Computed values

Mg3P2 [Pn-3m] was studied in MACE-MPA-0 (machine-learned potential), where its V/N equals 21.6 Å^3/atom. As measured, Mg3P2 (Pn-3m) has a volume of 20.75 Å³/atom (diffraction).

Ba₂Cr₂Ir₄Ge₃ [Cmcm] was studied in GGA-PBE, where its V/N equals 21.1 Å^3/atom.

Within MS2, FeMo₂ [P3̄m1] (P3̄m1 chemical order, 67% hetero-pairs) is found to have a V/N of 14.1 Å^3/atom.

Y₂GeSnO₇ [Cm] (-2.25% (010) biaxial strain) was studied in PET-OMat-S (machine-learned potential), where its V/N equals 15.0 Å^3/atom.

SnGeSi4N8 [Pm] (+1.2% uniaxial strain along [100]) was studied in GFN1-xTB (tight binding), where its V/N equals 11.9 Å^3/atom.

Within GGA-PBEsol, Li2LaIn [Fm-3m] is found to have a V/N of 21.7 Å^3/atom.

Within GGA-PBE, TbFe₃Si₂ [P6/mmm] is found to have a V/N of 14.2 Å^3/atom.

Within r²SCAN, rock-salt NbC [Fm-3m] is found to have a V/N of 11.2 Å^3/atom. When it is measured, the volume is 11.16 Å³/atom (diffraction).

ordered CdSe₀.₅Te₀.₅ [R3̄m] was studied in GGA-PBEsol, where its V/N equals 24.8 Å^3/atom.

ZrNbCN [R3m] was studied in PET-OMat-S (machine-learned potential), where its V/N equals 11.9 Å^3/atom.

Au₃Si [Fm3̄m] was studied in r²SCAN, where its V/N equals 17.3 Å^3/atom.

ordered Hg₀.₅Zn₀.₅S [P6₃mc] was studied in Stillinger-Weber (force field), where its V/N equals 22.3 Å^3/atom.

Within MACE-MPA-0 (machine-learned potential), LiAg₂ [Fd3̄m] (+2% (001) biaxial strain) is found to have a V/N of 20.6 Å^3/atom.

Within GGA-PBEsol, SnGeSi₄O₁₂ [C2] (under 8 GPa pressure) is found to have a V/N of 11.4 Å^3/atom.

NiIrCo [P3m1] was studied in PET-OMat-S (machine-learned potential), where its V/N equals 12.4 Å^3/atom.

ordered Rb₀.₅Na₀.₅HO [Pm] was studied in SevenNet-l3i5+D3(BJ) (machine-learned potential), where its V/N equals 15.8 Å^3/atom.

ordered Zr₀.₅Ti₀.₅O₂ [P2/c] (-1% (010) biaxial strain) was studied in r²SCAN, where its V/N equals 12.8 Å^3/atom.

CsTlCl₃ [Fm3̄m] (under uniaxial strain of -1% in the [110] direction) was studied in LDA, where its V/N equals 31.8 Å^3/atom.

pyrite-type PtP2 [Pa-3] (-1.5% biaxial strain in the (001) plane) was studied in r²SCAN, where its V/N equals 15.2 Å^3/atom. When unstrained PtP2 (Pa-3) is measured, the volume is 15.40 Å³/atom (diffraction).

Within GGA-PBEsol, Y₂Ga₃Al₂N₇ [R3m] is found to have a V/N of 10.5 Å^3/atom.

Bi-I (under uniaxial strain of -3% in the [11̄00] direction) was studied in MACE-MPA-0 (machine-learned potential) (remark: doubtful: it relaxed to a cell whose proportions differ from the given one's by over 8%), where its V/N equals 36.9 Å^3/atom. When unstrained Bi (R-3m) is measured, the volume is 35.39 Å³/atom (diffraction).

HgCr2S4 [Fd-3m] was studied in GGA-PBEsol, where its V/N equals 18.8 Å^3/atom.

Within PBE+D3(BJ), TaWMo₂Se₈ [Cm] is found to have a V/N of 20.1 Å^3/atom.

ordered GaAl₀.₅In₀.₅O₃ [R3] (-1% (0001) biaxial strain) was studied in GGA-PBE, where its V/N equals 10.3 Å^3/atom.